{"formula": "Ca5MgCu2 intermetallic", "sg": "Immm, No. 71", "xc": "r2SCAN", "formation energy per atom [eV per atom]": 0.0}
{"formula": "filled skutterudite SrFe4Sb12", "measured": "bulk modulus = 91 GPa (filled skutterudite, 300 K, high-pressure synchrotron powder XRD)", "xc": "r2SCAN", "d(log moment)/d(log volume)": 4.03, "bulk modulus B [GPa]": 71.6}
{"formula": "Mo2Te3Se", "sg": "Pm, No. 6", "xc": "r²SCAN+rVV10", "volume-normalised absorption cross-section of a small spherical particle in water over 400–700 nm [μm²/μm³]": 6.4, "volume-normalised absorption cross-section of a small spherical particle in water over 700–1350 nm [μm²/μm³]": 3.6}
{"formula": "strontium cobalt germanide Sr2CoGe2", "sg": "C2/m, No. 12", "xc": "r2SCAN", "bare plasma frequency ωpl [eV]": 1.38, "√⟨v_F²⟩ [×10⁵ m/s]": 2.47, "product of electrical resistivity ρ and carrier mean free path λ [×10⁻¹⁶ Ω m²]": 67.4, "min. plasma freq. [eV]": 1.21, "maximum plasma energy ħω_p [eV]": 1.65, "ρλ product along the best axis [×10⁻¹⁶ Ω m²]": 49.7}
{"formula": "potassium cerium mercury chloride KCeHgCl6", "sg": "P-31c, No. 163", "xc": "r²SCAN+rVV10", "distance to the convex hull [meV per atom]": 78, "E_coh [eV per atom]": 3.50, "crystal density [g/cm^3]": 3.52, "formation energy per atom including spin-orbit coupling [eV per atom]": -1.953}
{"formula": "Pd5Pt6Al intermetallic", "sg": "Immm, No. 71", "xc": "r2SCAN", "imaginary dielectric function ε2 (interband only) at 0.5 eV": 143, "imaginary dielectric function ε2 (interband only) at 0.75 eV": 80, "imaginary dielectric function ε2 (interband only) at 1 eV": 53, "imaginary dielectric function ε2 (interband only) at 1.25 eV": 41, "imaginary dielectric function ε2 (interband only) at 1.5 eV": 33, "imaginary dielectric function ε2 (interband only) at 2 eV": 21}
{"formula": "potassium dysprosium bismuth selenide K2DyBiSe4", "sg": "P2/m, No. 10", "xc": "r²SCAN+rVV10", "electron effective mass mn* (density of states) [mₑ]": 0.53, "effective DOS Nc (T = 300 K) [per cm³]": 9.8e+18, "energy separation to the next conduction band [eV]": 0.52, "valence-band hole effective mass [mₑ]": 1.2, "mh* (DOS) [mₑ]": 2.4, "effective DOS Nv (T = 300 K) [per cm³]": 9.2e+19}
{"formula": "SrRuF6", "sg": "P-1", "xc": "r²SCAN shifted to the HSE06 gap", "index of refraction at 589 nm along a principal axis tilted 38° from b": 1.66, "n at 589 nm along the indicatrix axis 20° from the crystallographic c axis": 1.70, "refractive index for 589 nm light polarised at an angle of 55° to the a-axis": 1.73}
{"formula": "SrAgAl3 intermetallic", "sg": "I4mm, No. 107", "xc": "r2SCAN", "second-order elastic constant C11 [GPa]": 119, "second-order elastic constant C12 [GPa]": 18.8, "second-order elastic constant C13 [GPa]": 50.2, "second-order elastic constant C33 [GPa]": 99.2, "second-order elastic constant C44 [GPa]": 43.2, "second-order elastic constant C66 [GPa]": 37.6}
{"formula": "Ca3Ag4Al2", "sg": "C2/m", "xc": "r2SCAN", "formation energy per atom [eV per atom]": -0.3}
{"formula": "Hf4AlC2Te", "sg": "P-6m2, No. 187", "xc": "r2SCAN", "nearest-neighbour Hf–C distance [Å]": 2.29, "nearest-neighbour Hf–Te distance [Å]": 2.92, "nearest-neighbour Hf–Al distance [Å]": 3.01}
{"formula": "rubidium copper mercury fluoride RbCuHgF6", "sg": "Imma, No. 74", "xc": "r²SCAN shifted to the HSE06 gap", "optical absorption edge at 1 μm⁻¹ (direct transitions only) [eV]": 3.21, "calculated optical absorption onset relative to Eg [eV]": 0.34, "optical absorption edge at 10 μm⁻¹ (direct transitions only) [eV]": 3.91, "absorption coefficient at 589 nm from direct transitions [per μm]": 0.00, "theoretical maximum power conversion efficiency of a 0.5 μm thick solar cell from direct absorption [%]": 3.0}